Simulation summary

NiTi2 [Fm-3m] | PBEsol | density of states N(E) averaged over approximately EF ± 0.4 eV 1.573 states/eV per atom
GaS [P63mc], isolated sheet, thickness 1 layer | PBE0@PBE | theoretical lowest direct band-gap energy E_dir 4.325 eV [measured: bulk GaS (P63/mmc): smallest direct gap 3.05 eV]
(11-20)-oriented ordered In0.5Al0.5Sb surface [P3m1], film 11.2 angstroms in thickness | HSE06@PBE | CBM depth below vacuum 3.7 eV
Y2LaScSi4O14 [C2] | PBE0 (remark: doubtful: it includes the strain energy of another functional's geometry) | enthalpy of mixing ΔH_mix from the C2 end members YScSi2O7 and YLaSi2O7 21.10 meV per atom
beta-Ge3N4, neutral N vacancy (VN) (site 2 of 2), simulation box of 28 atoms | PBEsol | average outward displacement of the defect's nearest neighbors -0.116 angstrom | largest displacement of a host atom 0.117 angstrom
Sb2SSeTe [R3m], isolated sheet, 2-layer-thick film | PBE+D3(BJ) | theoretical VBM–CBM gap 0.3 eV
PtPdGe2 [Pmc21] | PET-OMat-S (machine-learned potential) | softest optical mode frequency at q = 0 (negative if unstable) 52.82 cm⁻¹
ordered Sc0.5Al0.5N [C2/m], S replacing N (SN) (next to 3 Al and 3 Sc), 1 out of 24 | PBE (remark: doubtful: it includes the strain energy of another functional's geometry) | substitutional energy 2.2 eV
ordered Sb2S1.5Se1.5 [P2/m], isolated sheet, 2-layer-thick film | LDA | ionization potential 5.4 eV
(110)-oriented zinc-blende CdS surface, film 12.4 angstroms in thickness | PET-OMat-S (machine-learned potential) | surface formation energy 0.4 J m-2
In2Al2PAs3 [R3m], neutral Al vacancy (next to 1 As and 3 P), 32-atom cell, from the pure elements | LDA | formation energy E_f 3.5 eV
(100)-oriented orthorhombic perovskite NaSbO3 surface, film 5.5 angstroms in thickness | PBEsol | surface formation energy 1.0 J m-2
B2 AlIr [Pm-3m], neutral Ir-on-Al antisite, 32-atom cell, Al-rich | PET-OMat-S (machine-learned potential) | formation energy E_f 5.6 eV
(10-11)-oriented Sn4As3 surface [R-3m], film 10.7 angstroms in thickness | PBE | surface formation energy 0.4 J m-2
(110)-oriented In2NP surface [Pmc21], film 16.6 angstroms in thickness | SevenNet-l3i5 (machine-learned potential) | surface formation energy 0.6 J m-2
Cd2ZnTe3 [P3m1], (11-20) surface, 6.7 Å film | PBEsol | surface formation energy 0.3 J m-2